DFT results

PBEsol+SOC predicts that Gd2CN2O2 (P-3m1) (under biaxial strain of +1.5% in the (0001) plane, other dimensions fixed) has a computed E_gap of 2.58 eV.
LAK predicts that Mg5HgS4Se2 (P3m1) has a computed E_gap of 1.89 eV.
HSE06+D3(BJ) gives NdOI (P4/nmm) a computed E_gap of 3.79 eV.
HSE06 gives CdIn2HfO6 (P-6m2) a computed E_gap of 0.00 eV.
HSE06 predicts that monoclinic NiWO4 (6 GPa) has a computed E_gap of 3.22 eV. Measurements on NiWO4 (wolframite, P2/c) at ambient pressure find a band gap of 2.97 eV.
PBEsol+SOC predicts that CaMoF6 (Fm-3m) has a computed E_gap of 0.00 eV.
PBEsol gives Pd8InSn2 (C2/m) (on the lattice of Au8InSn2) a computed E_gap of 0.00 eV.
DD-r2SCANH predicts that K2HgSnSe4 (I-42m) has a computed E_gap of 2.78 eV. In experiments on K2HgSnSe4 (tetragonal), the band gap is 2.01 eV.
r²SCAN predicts that Fe3Co2Ni5 (P3m1) has a computed E_gap of 0.00 eV.
HSE06 gives La6In2N (Fm-3m) a computed E_gap of 0.00 eV.
HSE06+D3(BJ) predicts that C10H10F6IN2P (C2/m) has a computed E_gap of 4.72 eV.
HSE06+D3 gives C2H4N2Se2 (P21/c) a computed E_gap of 2.64 eV.
optB88-vdW gives BiOF (R-3m) (+1.5% shear, axes [1-100] and [0001]) a computed E_gap of 3.11 eV. When unstrained BiOF (P4/nmm) is measured, the band gap is 3.64 eV.
GW (G0W0@r2SCAN) predicts that SnC2N2Se2 (P-1) (2 GPa) has a computed E_gap of 3.30 eV.
mBJ predicts that AgGa2PSe2 (I-4m2) (+1% biaxial strain in the (001) plane, other dimensions held) has a computed E_gap of 1.33 eV.
PBEsol0 predicts that C5H3I2N (Fmm2) (3 GPa) has a computed E_gap of 4.34 eV.
HSE06+D3 gives Ar (R-3m) a computed E_gap of 10.20 eV. Experimentally, Ar (Fm-3m) has a band gap of 14.15 eV.
CAM-B3LYP predicts that ZnInPTe (R3m) (constrained to the ZnInPSe lattice) has a computed E_gap of 4.28 eV.
LDA predicts that Ta2S5 (C2/c) has a computed E_gap of 0.31 eV.
rVV10 predicts that C12H4F4Cl2Se2 (P-1) has a computed E_gap of 1.45 eV.
HSE12 predicts that TiNBr (R-3m) (under biaxial strain of +1.5% in the (0001) plane, other dimensions fixed) has a computed E_gap of 1.82 eV.
vdW-DF2 predicts that CsZnP (P-6m2) (under uniaxial strain of -1.6% in the [1-100] direction) has a computed E_gap of 0.44 eV.
SOGGA11-X gives Pd4Te3SeI8 (Cm) a computed E_gap of 1.52 eV.
HSE06 predicts that MnPtCo4 (Cmmm) has a computed E_gap of 0.00 eV.
PBEsol0 predicts that Al3GaNPAs2 (Cm) has a computed E_gap of 1.91 eV.
HSE06+D3 gives C6H8O5 (P2/c) (at 1 GPa) a computed E_gap of 3.94 eV.
HISS predicts that Y3CuSe6 (P-1) (under uniaxial strain of +1% in the [001] direction) (remark: doubtful) has a computed E_gap of 0.41 eV.
PBEsol predicts that Ba2Cu2ZnO2S2 (I4/mmm) (constrained to the Sr2Cu2ZnO2S2 lattice) (remark: doubtful: two programs disagree under PBEsol) has a computed E_gap of 1.04 eV.
evGW0@r2SCAN gives Li2SnF6 (P321) a computed E_gap of 10.70 eV.
r2SCAN+rVV10 predicts that Ru2RhNi2Pt5 (R-3m) has a computed E_gap of 0.00 eV.
PBEsol+DMFT gives MnRh5Cu2 (I4/mmm) (+1.6% biaxial strain in the (100) plane) a computed E_gap of 0.00 eV.
HSE06 predicts that LaInHgS3 (Cmcm) (-1% uniaxial strain along [100]) has a computed E_gap of 1.26 eV.